DFT results

- antimony in P6₃/mmc: PBE+D3(BJ) θD from the mean sound velocity 190.2 K [lab value: Sb (rhombohedral, R-3m): Debye temperature 211 K]
- Ge4STeSe2 in Pm, -1.5% biaxial strain in the (001) plane: rVV10 maximum first-shell Te–neighbour separation r_max 2.875 Å, out-of-plane strain ε⊥ for the (001) orientation 0.902 %
- Ga₂NP in R3m, lattice fixed to that of Al₂NP: DFT (PBEsol) (remark: doubtful: the result may have an error that comes from the set-up or the analysis) average Ga-site bond length (first coordination sphere) 2.033 Å
- ordered SnS₀.₂₅Se₀.₃₇₅Te₀.₃₇₅ in Pmm2, under biaxial strain of +2% in the (010) plane, other dimensions fixed: HSE06 hybrid DFT calculated band-gap energy 0.2 eV
- Ca₂GaSb in Amm2: PET-OMAD-S (machine-learned potential) E_f -0.7 eV atom⁻¹
- BiSbSeTe₂ in Cm, +4.5% isotropic strain within the (001) plane: PET-OMat-S+D3(BJ) (machine-learned potential) E_strain 15.89 meV per atom, average of the two in-plane principal stresses (tension taken as positive) 1.700 GPa
- ordered In₀.₇₅Al₀.₂₅P in I2₁2₁2₁: LAK (remark: doubtful: it includes the strain energy of another functional's geometry) E_f -0.5 eV atom⁻¹
- ordered Hf₀.₅Ti₀.₅STe₀.₂₅Se₀.₇₅, free-standing 2D crystal, uniaxial strain of -0.75% parallel to the shortest primitive vector: revPBE (remark: doubtful) electron affinity (EA) 5.3 eV
- CoPd₂Si₆ in I4/mmm: DFT (PBE) density of electronic states g(E) within roughly 0.2 eV on either side of the Fermi level 0.247 states/eV per atom, GH 38.17 GPa, Young's modulus (Voigt–Reuss–Hill average) 104.7 GPa, single-crystal elastic constant C11 210.2 GPa, single-crystal elastic constant C12 71.33 GPa, single-crystal elastic constant C13 121.2 GPa
- TaV₂N₃ in Cm: r2SCAN meta-GGA D_calc 9.582 g/cm^3, average nearest-neighbour interatomic distance 2.070 Å, lattice constant a 7.313 Å, length of lattice vector b 2.828 Å, c-axis length 5.575 Å, conventional unit cell angle β 102.5 °
- magnesium germanium nitride in R3m, -2% isotropic strain within the (0001) plane: PET-OMAD-S (machine-learned potential) E_strain 9.774 meV per atom, average of the two in-plane principal stresses (tension taken as positive) -6.894 GPa
- MgSc₆HfO₁₂ in C2, under biaxial strain of -1.5% in the (001) plane, other dimensions fixed: PW91 calculated band-gap energy 3.7 eV
- 2H-gold, sheared by +3.6% between the [11̄00] and [0001] axes: MACE-MPA-0 (machine-learned potential) E_strain 1.472 meV per atom, τ 0.726 GPa
- Cd3Mg4S4Se3 in R3m, +2.4% biaxial strain in the (11-20) plane, other dimensions held: DFT (PBEsol) (remark: doubtful: the differences between the cells may be largely numerical noise or rounding) effective mass of electrons 0.16 m_0
- Ti₂PdZn in P4/mmm, -3% isotropic strain within the (001) plane: PET-OMAD-S (machine-learned potential) cell volume per atom 15 Å3/atom
- ordered Sc₀.₅In₀.₅N in P4/mmm: r2SCAN meta-GGA GH 126.6 GPa, Young's modulus (Voigt–Reuss–Hill average) 313.2 GPa, single-crystal elastic constant C11 395.2 GPa, single-crystal elastic constant C12 76.37 GPa, single-crystal elastic constant C13 131.8 GPa
- B2 cobalt aluminide in Pm3̄m: r2SCAN meta-GGA cell volume per atom 11 Å3/atom
- Au2Bi in P63/mmc, at 1.5 GPa: DFT (PBEsol) ΔV/V -1.333 %
- ordered FeGe₀.₅Si₀.₅ in P6̄m2, +3% isotropic strain within the (0001) plane: DFT (PBEsol) density of electronic states g(E) within roughly 0.4 eV on either side of the Fermi level 0.880 states/eV per atom, spin polarization ratio near the Fermi energy -57.28 %, maximum local spin moment 1.115 Bohr magnetons, E_strain 28.76 meV per atom, average of the two in-plane principal stresses (tension taken as positive) 10.76 GPa
- RbBe₂BO₃F₂ in R32: r2SCAN meta-GGA cell volume per atom 12 Å3/atom [lab value: volume 12.53 Å³/atom (293 K, diffraction)]
- AgLiCuS₂ in I4̄m2: DFT (PBEsol) E_f -0.3 eV atom⁻¹
- ordered Ga₀.₆Al₀.₄As in R3m: DFT (PBE) (remark: without LO-TO splitting) highest Γ-point phonon frequency 366 1/cm
- Ag₃Sn₄ in I4/mmm: r2SCAN meta-GGA E_f 0.1 eV atom⁻¹
- ordered AlTe₀.₅Se₀.₅ in P6̄m2: r2SCAN+D4 cell volume per atom 28 Å3/atom